Computed values

formula	symmetry	case	theory	remark	atomic volume [Å^3/atom]	experiment
B20 cobalt monosilicide	P2₁3	-	MACE-MPA-0+D3(BJ) (machine-learned potential)	-	10	-
Ba2TiNbO6	P4/mmm	-	DFT (PBEsol)	-	13	-
Ga2Al3Sb5	I-4m2	-	MACE-MPA-0 (machine-learned potential)	-	30	-
LaYTa₂O₈	P2	-	SevenNet-l3i5 (machine-learned potential)	-	13	-
alpha-quartz silica	-	-3.6% [0001] uniaxial strain	DFT (PBE)	-	13	unstrained SiO2 (P3221): volume = 12.56 Å³/atom (diffraction)
ordered CdS₀.₅Se₀.₅	Pmc2₁	Pmc21 ordered phase, 67% dissimilar pairs	DFT (PBE)	-	28	-
TiMoCSi	R3m	-	DFT (r2SCAN)	-	13	-
In2Ga2Se3Te	P3m1	-1.6% biaxial strain in the (0001) plane	r2SCAN+D3(BJ)	-	28	-
Mo₃Fe₃AlGe	Pm	(010) biaxial strain, ε = +0.8%	PET-OMat-S (machine-learned potential)	-	14	-
Ag3Al4	I4/mmm	-	DFT (r2SCAN)	-	16	-
FeGeO3	C2/c	+3% biaxial strain in the (001) plane	DFT (PBE)	-	13	unstrained FeGeO3 (C2/c): volume = 11.40 Å³/atom (diffraction)
PtCoAl₄	I422	-	RPBE	-	16	-
ordered Mg₀.₅Zn₀.₅O	R3m	at p = 4 GPa	rigid-ion Morse (force field)	-	12	-
BaAg₂SnSe₄	I222	+3% [001] uniaxial strain	DFT (PBEsol)	-	28	unstrained BaAg2SnSe4 (I222): volume = 27.81 Å³/atom (298 K, diffraction)
GaAl3As4	P2/m	+1% biaxial strain in the (100) plane	SevenNet-l3i5 (machine-learned potential)	-	19	-
NaCu₃F₇	C2/c	(010) biaxial strain, ε = -3%	DFT (PBE)	doubtful	12	unstrained NaCu3F7 (C2/c): volume = 12.06 Å³/atom (diffraction)